DFT results

When the (110) surface of cubic KBH4 in F-43m (9.5 Å film) is calculated with DFT (LDA), the electron affinity χ is 1.2 eV.

When a freestanding sheet of CdZnCl4 in P2/m (2-layer) is calculated with DFT-PBE, the electron affinity χ is 3.9 eV.

When a sheet of AgP2BiSe6 is calculated with DFT-PBE (remark: doubtful), the electron affinity χ is 4.3 eV.

When the (110) surface of AlSb in F-43m (17.4 Å film) is calculated with r²SCAN+rVV10, the electron affinity χ is 4.2 eV. In experiments on it, the electron affinity is 3.6 eV ((110) face, photoelectric threshold minus the band gap).

When the (110) facet of ZrGeTe4 in Cmc21 (d_slab = 11.5 Å) is calculated with DFT-r2SCAN, the electron affinity χ is 4.3 eV.

We ran DFT-r2SCAN on the (001) facet of Mg3Zn2O5 in Immm (d_slab = 22.7 Å) and found that its electron affinity χ is 4.1 eV.

We ran PBE0@PBE on the (110) facet of Li3Cl2I in I4/mmm (d_slab = 8.2 Å) and found that its electron affinity χ is 1.0 eV.

When the (11-20) facet of Y2ScGaN4 in R3m (d_slab = 6.6 Å) is calculated with DFT-PBEsol, the electron affinity χ is 2.1 eV.

We ran MS2 on the (11-20) facet of MgCdSSe in P3m1 (d_slab = 6.2 Å) and found that its electron affinity χ is 3.4 eV.

When a (100)-cut slab of potassium aluminium tetrafluoride (KAlF4) (ca. 7 Å thick, in the ordered crystal's own setting, outermost F sites occupied by Cl) is calculated with PBE+D4, the electron affinity χ is 2.7 eV.

When the (001) facet of titanium(IV) oxide (TiO2) in Pnma (d_slab = 4.5 Å) is calculated with DFT-PBE, the electron affinity χ is 4.1 eV. Measurements on TiO2 (rutile, P42/mnm) find an electron affinity of 3.9 eV (approximate).

When a (001)-cut slab of zirconium(IV) oxide (ZrO2) (approximately 8 Å thick) is calculated with DFT (LDA), the electron affinity χ is 2.5 eV.

When the (10-10) facet of Cu2InAlO4 in P-3m1 (d_slab = 8.0 Å) is calculated with r²SCAN+rVV10, the electron affinity χ is 4.2 eV.

When the (110) facet of chalcopyrite cadmium germanium diarsenide in I-42d (d_slab = 4.3 Å) is calculated with DFT-PBE, the electron affinity χ is 4.4 eV.

We ran HSE06@PBE on a (11-20)-cut slab of MgZnSe2 (approx. thickness 8 Å, O instead of the outermost Se) and found that its electron affinity χ is 3.1 eV.

We ran DFT-PBEsol on the (11-20) surface of GaBP2 in P3m1 (3.5 Å film) and found that its electron affinity χ is 4.4 eV.